CuGa2PS2 [I-4m2], uniaxial strain ε = +4.5% along [001] | LDA | directional harmonic mean hole mass ⟨1/mh*⟩⁻¹: 0.227 m0 | ΔE vs. the undeformed cell: 9.706 meV per atom | σ_uniaxial (tensile > 0): 3.845 GPa
Fr2KInCl6 [Fm-3m] | PBEsol (remark: doubtful) | directional harmonic mean hole mass ⟨1/mh*⟩⁻¹: 2.240 m0
C30H20OS [P-1] | rVV10 (remark: doubtful) | directional harmonic mean hole mass ⟨1/mh*⟩⁻¹: 3.051 m0
LuCr2AlO6 [R3] | PBEsol (remark: doubtful) | directional harmonic mean hole mass ⟨1/mh*⟩⁻¹: 4.129 m0
Pb5HgSeTe5 [P3m1] | LAK | directional harmonic mean hole mass ⟨1/mh*⟩⁻¹: 1.116 m0
Ta4Os2NiPdSn4 [I-4] | r2SCAN (remark: doubtful) | directional harmonic mean hole mass ⟨1/mh*⟩⁻¹: 0.461 m0
Cu3PSe4 [Pmn21], -3% biaxial strain in the (001) plane, other dimensions held | PBEsol (remark: doubtful: the gap is so narrow that the bands may be inverted) | directional harmonic mean hole mass ⟨1/mh*⟩⁻¹: 0.141 m0
Ca2Cu2ZnO2S2 [I4/mmm] | PBEsol | directional harmonic mean hole mass ⟨1/mh*⟩⁻¹: 0.693 m0
GaAl3P3As [Pm] | EV93 | directional harmonic mean hole mass ⟨1/mh*⟩⁻¹: 0.319 m0
Ca4BiS2Cl [I4/mmm] | PBEsol | directional harmonic mean hole mass ⟨1/mh*⟩⁻¹: 0.346 m0 | isotropic shear modulus μ (Hill approximation): 29.31 GPa | Young's modulus (Voigt–Reuss–Hill average): 72.45 GPa | elastic constant C11: 106.5 GPa | elastic constant C12: 16.63 GPa
CaMg5As4 [P-3m1], +2% biaxial strain in the (0001) plane | r2SCAN | directional harmonic mean hole mass ⟨1/mh*⟩⁻¹: 0.254 m0 | ΔE vs. the undeformed cell: 7.301 meV per atom | mean in-plane normal stress in the tension-positive convention: 2.571 GPa
FeSi2 (iron disilicide) [Cmce], (100) plane strained biaxially by -1.5% | PBEsol (remark: doubtful: two programs disagree under PBEsol) | directional harmonic mean hole mass ⟨1/mh*⟩⁻¹: 0.887 m0 [observed: unstrained FeSi2 (Cmce): hole mass 0.9 m_e (multi-band fit to Udono's measured conductivity)]
RbMg4Bi3 [P4/mmm] | LDA | directional harmonic mean hole mass ⟨1/mh*⟩⁻¹: 0.095 m0
β-GaS [P63/mmc], +1.5% uniaxial strain along [11-20] | MS1 | directional harmonic mean hole mass ⟨1/mh*⟩⁻¹: 0.559 m0
Al2STe2 [Imm2] | r2SCAN+D3(BJ) | directional harmonic mean hole mass ⟨1/mh*⟩⁻¹: 0.619 m0
C22H10Cl4N2 [P-1] | PBEsol+D3(BJ) (remark: doubtful) | directional harmonic mean hole mass ⟨1/mh*⟩⁻¹: 3.047 m0